DFT results

Q: What does HSE06 give for hexagonal Ti4GaSiC2 in No. 187 (remark: doubtful: it includes the strain energy of another functional's geometry)?
A: The enthalpy of formation is -0.91 eV per atom.

Task: estimate the SevenNet-0 (machine-learned potential) result for orthorhombic CaMgAl in No. 74.
Answer: enthalpy of formation -0.21 eV per atom

Q: What does MACE-MPA-0 (machine-learned potential) give for cubic LiLuNiSn in No. 216?
A: The enthalpy of formation is -0.59 eV per atom.

Q: What does r²SCAN+SOC give for rhombohedral BaPdInGa in No. 160?
A: The enthalpy of formation is -0.61 eV per atom.

Q: What does MS1 give for cubic Ti6Ga2O in No. 225?
A: The enthalpy of formation is -0.92 eV per atom.

Task: estimate the LDA result for rhombohedral rubidium dichloroiodide in No. 166.
Answer: enthalpy of formation -1.37 eV per atom
Experimentally, RbICl2 (Pnma) has a formation enthalpy of -491.3 kJ/mol (powder, reaction calorimetry with aqueous silver nitrate).

Q: What does r²SCAN-L give for PdAg8 in I4/mmm?
A: The enthalpy of formation is -0.03 eV per atom.

Q: What does TPSS give for monoclinic AgHg2InSe2S2 in No. 8 (remark: doubtful: it includes the strain energy of another functional's geometry)?
A: The enthalpy of formation is -0.23 eV per atom.

Q: What does LDA give for tetragonal HfNb2N in No. 129 (remark: doubtful: it includes the strain energy of another functional's geometry)?
A: The enthalpy of formation is -1.02 eV per atom.

Task: estimate the HSE06 result for monoclinic ScInN2 in No. 10 (remark: doubtful: it includes the strain energy of another functional's geometry).
Answer: enthalpy of formation -0.88 eV per atom

Task: estimate the GGA-PBEsol result for Gd3PdRh5In3 in Imm2.
Answer: enthalpy of formation -0.69 eV per atom

Q: What does PET-OMAD-S (machine-learned potential) give for chalcopyrite CuTlSe2?
A: The enthalpy of formation is -0.21 eV per atom.
When it is measured, the formation enthalpy is -98 kJ/mol (at 298 K, by electromotive force measurements).

Task: estimate the LDA result for trigonal Mg2HgZn3O6 in No. 156.
Answer: enthalpy of formation -1.90 eV per atom

Task: estimate the HSE06 result for tetragonal LaCoGe3 in No. 107 (remark: doubtful: it includes the strain energy of another functional's geometry).
Answer: enthalpy of formation -0.53 eV per atom

Task: estimate the MACE-MPA-0 (machine-learned potential) result for tetragonal CuAl3As2Te2 in No. 115.
Answer: enthalpy of formation -0.41 eV per atom

Q: What does vdW-DF3-opt2 give for Ba3SrMg4 in Im-3m?
A: The enthalpy of formation is -0.09 eV per atom.

Task: estimate the r²SCAN+rVV10 result for BaSnF4 in Amm2.
Answer: enthalpy of formation -3.29 eV per atom

Q: What does optB86b-vdW give for monoclinic BiSbTe3 in No. 12 (remark: doubtful: it includes the strain energy of another functional's geometry)?
A: The enthalpy of formation is -0.17 eV per atom.

Task: estimate the r²SCAN result for monoclinic CsRb3Tl2Ag2Te4 in No. 6.
Answer: enthalpy of formation -0.76 eV per atom

Task: estimate the HSE06 result for orthorhombic Li4CuNCl2 in No. 71 (remark: doubtful: it includes the strain energy of another functional's geometry).
Answer: enthalpy of formation -1.12 eV per atom

Task: estimate the r²SCAN result for tetragonal ScKTe2 in No. 113.
Answer: enthalpy of formation -1.23 eV per atom

Task: estimate the LDA result for SrInSnH in P3m1 (remark: doubtful: it includes the strain energy of another functional's geometry).
Answer: enthalpy of formation -0.47 eV per atom

Task: estimate the HSE06 result for Mg4Mn4Sn2SiGe in Imm2.
Answer: enthalpy of formation -0.15 eV per atom

Task: estimate the r²SCAN+SOC result for BaAu3In in I4mm.
Answer: enthalpy of formation -0.58 eV per atom